Simulation summary

DFT-PBEsol gives LaYO3 (P3m1) a lowest zone-center optical phonon frequency (negative if imaginary) of 119.5 cm-1.

DFT-PBE predicts that rhombohedral ordered AlP<sub>0.5</sub>As<sub>0.5</sub> (R3m) (under uniaxial strain of +0.75% in the [11-20] direction) has a lattice parameter a of 3.972 Å, a unit cell dimension c of 19.44 Å, a density of 2.984 g/cc, an avg. NN distance r<sub>NN</sub> of 2.410 Å, a shortest bond length from P to its first coordination sphere of 2.386 Å and a first-shell P bond distance (max.) of 2.421 Å.

In the lab, Si (Fd-3m) shows a shear modulus of 64 GPa (300 K). In the lab, Si (diamond, Fd-3m) shows a Young's modulus of 169 GPa (298 K, in the (111) plane) and a Poisson's ratio of 0.22 (single crystal). DFT-PBE predicts that Si (Ia-3) (remark: doubtful) has a Hill shear modulus of 62.38 GPa, an aggregate Young's modulus Y (VRH) of 149.9 GPa, an elastic modulus C<sub>11</sub> of 170.2 GPa, an elastic modulus C<sub>12</sub> of 40.49 GPa, an elastic modulus C<sub>44</sub> of 60.77 GPa and an isotropic Poisson ratio (VRH) of 0.202.

PBE+D3(BJ) predicts that monoclinic ordered WS<sub>1.25</sub>Te<sub>0.75</sub> (Pm) has a lattice parameter a of 5.654 Å, a unit-cell parameter b of 3.274 Å, a unit cell dimension c of 12.90 Å, a density of 8.888 g/cc, an avg. NN distance r<sub>NN</sub> of 2.489 Å and a β (conventional cell) of 90.11 °.

PET-OMat-S+D3(BJ) (machine-learned potential) gives orthorhombic TiSi<sub>2</sub>O<sub>6</sub> (C222) (under uniaxial strain of -1% in the [100] direction) a mean atomic volume of 15.7 Å3/atom.

GFN1-xTB (tight binding) predicts that 2H-tungsten diselenide (P6<sub>3</sub>/mmc) (-2% isotropic strain within the (0001) plane) has a lowest zone-center optical phonon frequency (negative if imaginary) of 24.94 cm-1.

hybrid DFT (HSE06) predicts that a 2D slab of cadmium(II) chloride (in-plane uniaxial ε = +1%, ⊥ shortest lattice translation) has a theoretical band gap of 5.27 eV.

SevenNet-0 (machine-learned potential) predicts that Hf3ZrSe8 (P-42m) has a formation energy of -1.15 eV/atom.

PET-OMat-S (machine-learned potential) predicts that hexagonal Pb<sub>5</sub>HgS<sub>6</sub> (P-6m2) has a lowest zone-center optical phonon frequency (negative if imaginary) of 18.14 cm-1.

DFT (r2SCAN) predicts that monoclinic Ni<sub>3</sub>AuCu<sub>2</sub>Sn<sub>2</sub> (Pm) has an electronic DOS in a window of about ±0.2 eV centered on the Fermi energy of 0.495 states/eV per atom.

r²SCAN+SOC predicts that GaAlC (F-43m) has a Fermi-level density of states of 0.283 states/eV per atom and an average electron speed at the Fermi level of 10.54 10⁵ m/s.

DFT-PBEsol gives monoclinic ordered W<sub>0.25</sub>Mo<sub>0.75</sub> (P2/m) (+3% isotropic strain within the (001) plane) a lattice parameter a of 2.802 Å, a unit-cell parameter b of 4.571 Å, a unit cell dimension c of 5.082 Å, a density of 12.25 g/cc, an avg. NN distance r<sub>NN</sub> of 2.660 Å and a shortest bond length from W to its first coordination sphere of 2.663 Å.

DFT-PBE gives α-titanium (P6<sub>3</sub>/mmc) a lowest zone-center optical phonon frequency (negative if imaginary) of 132.7 cm-1.

DFT (LDA) gives 1T-titanium ditelluride (+3% biaxial strain in (0001), no Poisson relaxation) (remark: without LO-TO splitting) a highest-frequency Γ mode without LO–TO splitting of 259 cm-1.

DFT-PBEsol predicts that monoclinic HfZrNb<sub>2</sub>O<sub>8</sub> (Pm) has a mean atomic volume of 10.9 Å3/atom.

vdW-DF-cx predicts that Cs2CuF6 (Fm-3m) (-3% uniaxial strain along [111]) has an electronic DOS in a window of about ±0.2 eV centered on the Fermi energy of 0.943 states/eV per atom and a highest spin magnetic moment among all atomic sites of 0.000 μB.

rSCAN predicts that Pb2FeTaO6 (Pmm2) (-2% biaxial strain in the (010) plane) (remark: not the ground state) has a net magnetization of 0.48 Bohr magnetons per atom.

DFT-PBEsol predicts that Al3P2As (P3m1) has an electron band mass of 0.32 mₑ.

DFT-PBEsol gives a 2D slab of ordered Sn<sub>0.5</sub>Ge<sub>0.5</sub>O an average in-plane Young's modulus of the sheet of 13.93 N/m.

DFT (r2SCAN) predicts that rhombohedral HfNbCN (R3m) (constrained to the HfWCN lattice) has an avg. NN distance r<sub>NN</sub> of 2.215 Å and an average of the 6 shortest interatomic distances from the Nb site of 2.226 Å.

PBE+D4 predicts that Cs2Rb2Cl3Br (P4mm) (+1.6% biaxial strain in the (100) plane, other dimensions held) has a theoretical direct gap E<sub>g</sub>,dir of 4.526 eV.

When unstrained LaCrO3 (R-3c) is measured, the volume is 11.79 Å³/atom (diffraction). DFT-PBEsol predicts that LaCrO3 (R-3c) (-0.75% uniaxial strain along [0001]) has a mean atomic volume of 11.3 Å3/atom.

r²SCAN+D3(BJ)-ATM gives triclinic vanadia (P-1) a Hill shear modulus of 22.39 GPa, an aggregate Young's modulus Y (VRH) of 60.05 GPa and an energy relative to the Pmmn phase of 29.51 meV/atom.

DFT-PBE predicts that Na2ZrMoO6 (R3) (remark: doubtful: it includes the strain energy of another functional's geometry) has a formation energy of -2.38 eV/atom.

DFT-PBE predicts that trigonal MgCdZn<sub>2</sub>S<sub>4</sub> (P3m1) (under uniaxial strain of +1.5% in the [11-20] direction) has a mean strain normal to the load axis of -0.529 %.

DFT-PBE gives tetragonal Ba<sub>2</sub>ScTaO<sub>6</sub> (P4/mmm) (-1.2% isotropic strain within the (001) plane) (remark: doubtful) an average high-frequency dielectric constant of 5.061 and a n<sub>avg</sub> (long-wavelength limit, mean over directions) of 2.250.

SevenNet-0 (machine-learned potential) predicts that monoclinic CdZn<sub>5</sub>S<sub>3</sub>Se<sub>3</sub> (Cm) (-1.5% biaxial strain in (001), no Poisson relaxation) has a strain energy of 4.425 meV/atom and a half-trace of the in-plane stress tensor (compression negative) of -2.132 GPa.

DFT-PBEsol gives tetragonal TaW<sub>2</sub> (I4/mmm) a lowest zone-center optical phonon frequency (negative if imaginary) of 162.6 cm-1.

DFT-PBEsol gives beta-Ti<sub>3</sub>Au (-1% isotropic strain within the (001) plane) an electronic DOS in a window of about ±0.2 eV centered on the Fermi energy of 0.924 states/eV per atom, a strain energy of 3.666 meV/atom and a half-trace of the in-plane stress tensor (compression negative) of -3.282 GPa.

DFT-PBE predicts that monoclinic ordered Sn<sub>0.5</sub>Si<sub>0.5</sub>O<sub>2</sub> (P2<sub>1</sub>) has an electron band mass of 0.59 mₑ.

WC predicts that hexagonal indium (P6<sub>3</sub>/mmc) has an electronic DOS in a window of about ±0.2 eV centered on the Fermi energy of 0.448 states/eV per atom and an average electron speed at the Fermi level of 12.05 10⁵ m/s.

PET-MAD-S 1.6 (machine-learned potential) predicts that trigonal ordered Mg<sub>0.5</sub>Cd<sub>0.5</sub>Te (P3m1) (+1.5% isotropic strain within the (0001) plane) has a strain energy of 3.147 meV/atom and a half-trace of the in-plane stress tensor (compression negative) of 0.970 GPa.